DFT results

[LDA] double perovskite InNaRb2F6: volume = 15.2 Å³ per atom
[PBE] trigonal ordered In0.5Al0.5N [P3m1], +1.6% biaxial strain in the (0001) plane: volume = 13.5 Å³ per atom
[GFN1-xTB (tight binding)] cubic BAs [F-43m], -2.25% uniaxial strain along [110]: volume = 12.9 Å³ per atom [observed: unstrained BAs (F-43m): volume = 13.63 Å³/atom (diffraction)]
[PET-OMAD-S (machine-learned potential)] 9R Li [R-3m]: volume = 20.3 Å³ per atom [observed: volume = 21.06 Å³/atom (20 K, diffraction)]
[rev-vdW-DF2] tetragonal Nb3CN2 [I4/mmm]: volume = 10.9 Å³ per atom
[PBE] B2 GaNi [Pm-3m]: volume = 12.4 Å³ per atom [observed: volume = 12.09 Å³/atom (diffraction)]
[PW91] diamond-cubic Ge: volume = 23.9 Å³ per atom [observed: volume = 22.63 Å³/atom (298 K, diffraction)]
[PBEsol] fcc Pd: volume = 14.5 Å³ per atom [observed: volume = 14.75 Å³/atom (diffraction)]
[PW91] B2 CoAl [Pm-3m], at 10 GPa: volume = 11.1 Å³ per atom
[PBE] AgSb [P3m1]: volume = 23.5 Å³ per atom
[RPBE] cubic PtHfSi [F-43m]: volume = 19.3 Å³ per atom [observed: PtHfSi (Pnma): volume = 15.91 Å³/atom (diffraction)]
[PBEsol] GaAlN2 [P3m1], +3% biaxial strain in the (0001) plane: volume = 11.4 Å³ per atom
[PBE+D3(BJ)] tetragonal AlBAs2 [P-4m2], -1% biaxial strain in the (001) plane: volume = 17.8 Å³ per atom
[r²SCAN] cubic InTe [Fm-3m], at 2 GPa: volume = 29.0 Å³ per atom [observed: InTe (Fm-3m) at ambient pressure: volume = 29.22 Å³/atom (diffraction)]
[PBEsol] cubic LaB6 [Pm-3m], +3% uniaxial strain along [001]: volume = 10.3 Å³ per atom [observed: unstrained LaB6 (Pm-3m): volume = 10.26 Å³/atom (diffraction)]
[PET-OMAD-S (machine-learned potential)] defect chalcopyrite Al2ZnSe4: volume = 23.5 Å³ per atom [observed: volume = 23.58 Å³/atom (diffraction)]